Computed values

| Crystal | Symmetry | System | Theory | Volume [Å³ per atom] | measured |
|---|---|---|---|---|---|
| Ge7Se12F4 | P-4 | - | HSE06+D3 | 23.6 | - |
| BiSnW$_{12}$Ta$_{9}$ | P4/nmm, #129 | - | r2SCAN meta-GGA | 17.8 | - |
| Ba14AcBi6In6TaO42 | R-3 | - | r²SCANh | 15.3 | - |
| Al$_{15}$Ag$_{16}$TlTe$_{8}$S$_{24}$ | P1, #1 | - | r²SCANh | 23.6 | - |
| BiRh$_{2}$Sb | P2$_{1}$/m, #11 | - | r²SCAN+rVV10 | 19.8 | - |
| Al$_{3}$OsLu$_{2}$ | P6$_{3}$/mmc, #194 | - | r2SCAN meta-GGA | 18.2 | - |
| Al$_{4}$RhRu$_{3}$Sc$_{2}$ | P3m1, #156 | - | r2SCAN meta-GGA | 16.6 | - |
| SnS | P21/c | no spin | r²SCAN+rVV10 | 24.8 | SnS (Pnma): volume 24.54 Å³/atom (diffraction) |
| CdCsP | Cmcm, #63 | - | r2SCAN meta-GGA | 37.8 | - |
| Ni$_{4}$GeSi | Pmn2$_{1}$, #31 | - | revTPSS | 11.0 | - |
| Ta$_{5}$CrTe$_{4}$ | Cmmm, #65 | - | r²SCAN+rVV10 | 21.7 | - |
| Ta$_{2}$Th$_{2}$C$_{3}$ | C2/m, #12 | - | DFT (PBEsol) | 15.4 | - |
| stannite SnZnAg$_{2}$Te$_{4}$ | - | - | r²SCAN+rVV10 | 31.7 | - |
| Ta5Al2C4N4 | P-3m1 | - | r2SCAN meta-GGA | 10.9 | - |
| Ni5CuB6 | Amm2 | - | r2SCAN meta-GGA | 8.1 | - |
| Sn$_{3}$MnO$_{8}$ | Cmmm, #65 | - | r²SCAN+rVV10 | 11.3 | - |
| tungstia (WO$_{3}$) | I23, #197 | - | r²SCAN+U | 13.4 | WO3 (P21/c): volume 13.24 Å³/atom (diffraction) |
| Hf$_{9}$N$_{8}$Te$_{8}$ | Pm, #6 | - | r2SCAN meta-GGA | 23.3 | - |
| Sr2Bi2O5 | Pnma | - | HSE06 hybrid DFT | 19.2 | - |
| Zr6TlAl6C9Sb2 | P-3m1 | no spin | r²SCAN+rVV10 | 14.5 | - |
| FeK$_{6}$Sb$_{5}$S$_{12}$ | C2, #5 | - | r²SCAN+rVV10 | 28.6 | - |
| Sn$_{16}$NbLu$_{7}$ | P$\bar{1}$, #2 | - | r2SCAN meta-GGA | 24.5 | - |
| Mg7Si2As2 | Fd-3m | - | r²SCAN+rVV10 | 22.1 | - |
| KY2AgO4 | P-3m1 | - | r2SCAN meta-GGA | 16.2 | - |
| Al$_{16}$Cu$_{16}$GeTe$_{15}$S$_{16}$ | P1, #1 | - | B3LYP | 23.8 | - |
| thulium monosilicate (Tm$_{2}$SiO$_{5}$) | C2/c, #15 | - | HSE06 hybrid DFT | 12.9 | Tm2SiO5 (P21/c): volume 12.20 Å³/atom (diffraction) |
| Zn$_{4}$Ni$_{8}$Sr$_{5}$KGe$_{7}$As$_{5}$ | P4mm, #99 | - | r2SCAN meta-GGA | 19.5 | - |
| Mo$_{2}$OS$_{3}$ | Cm, #8 | - | r2SCAN meta-GGA | 17.9 | - |
| platinum ditelluride (PtTe$_{2}$) | Pnnm, #58 | - | r2SCAN meta-GGA | 26.1 | PtTe2 (P-3m1): volume 24.43 Å³/atom (diffraction) |
| titanium(IV) oxide (TiO$_{2}$) | C2/m, #12 | - | HSE06 hybrid DFT | 10.9 | TiO2 (P42/mnm): volume 10.38 Å³/atom (diffraction) |
| Bi12BO20 | I23 | - | r2SCAN meta-GGA | 15.3 | - |
| vanadium diboride (VB$_{2}$) | C2/m, #12 | - | r2SCAN meta-GGA | 7.9 | VB2 (P6/mmm): volume 7.93 Å³/atom (295 K, diffraction) |